Computed values

| Crystal | Symmetry | Functional | Volume [Å³/atom] | measured |
|---|---|---|---|---|
| NiWO4 | P2/c | r²SCANh | 10.6 | volume = 10.65 Å³/atom (diffraction) |
| orthorhombic perovskite calcium zirconium trioxide | - | vdW-DF3-opt2 | 12.8 | volume = 12.87 Å³/atom (diffraction) |
| PbCl2-type tin dichloride | - | r2SCAN | 27.8 | volume = 26.49 Å³/atom (diffraction) |
| cubic perovskite caesium calcium chloride | - | revTPSS | 32.1 | - |
| A15 trivanadium silicide | Pm-3n | rVV10 | 13.1 | volume = 13.24 Å³/atom (diffraction) |
| B27 iron monoboride | - | B3LYP | 9.1 | volume = 8.23 Å³/atom (300 K, diffraction) |
| Zr5Ge3 | P63/mcm | PBEsol | 19.3 | - |
| antifluorite K2O | Fm-3m | PBE0 | 21.7 | volume = 22.22 Å³/atom (diffraction) |
| K | Im-3m | BLYP | 75.6 | volume = 72.23 Å³/atom (78 K, diffraction) |
| strontium zirconium trioxide | Pnma | MS2 | 13.8 | volume = 13.79 Å³/atom (diffraction) |
| orthorhombic Ba2SiO4 | Pnma | rVV10 | 16.3 | volume = 15.84 Å³/atom (diffraction) |
| CuB2O4 | I-42d | HSE06+D3 | 8.7 | volume = 8.82 Å³/atom (diffraction) |
| chalcopyrite CGSe | - | PBE+D3 | 21.7 | volume = 21.76 Å³/atom (293 K, diffraction) |
| Heusler AlZrPd2 | Fm-3m | vdW-DF3-opt2 | 16.5 | - |
| α-sodium vanadium trioxide | C2/c | SCAN | 13.6 | NaVO3 (Cc): volume = 13.74 Å³/atom (diffraction) |
| MnP-type nickel monosilicide | Pnma | BLYP | 12.9 | volume = 12.10 Å³/atom (diffraction) |
| rhombohedral tetraboron carbide | - | HSEsol | 7.2 | - |
| Co2B | I4/mcm | revPBE | 8.9 | volume = 8.85 Å³/atom (diffraction) |
| cadmium monoantimonide | Pbca | LDA | 27.4 | volume = 28.46 Å³/atom (diffraction) |
| CdMg3 | P6_3/mmc | optB86b-vdW | 21.5 | - |
| Co2Na7O6 | C2/c | r²SCAN+D3 | 13.7 | volume = 14.47 Å³/atom (diffraction) |
| defect chalcopyrite mercury gallium sulfide | I-4 | r2SCAN | 22.9 | volume = 22.21 Å³/atom (diffraction) |
| L12 Fe3Pt | Pm-3m | rev-vdW-DF2 | 12.8 | volume = 12.97 Å³/atom (diffraction) |
| InBa2SbSe5 | Cmc2_1 | HSE06 | 30.5 | volume = 29.56 Å³/atom (153 K, diffraction) |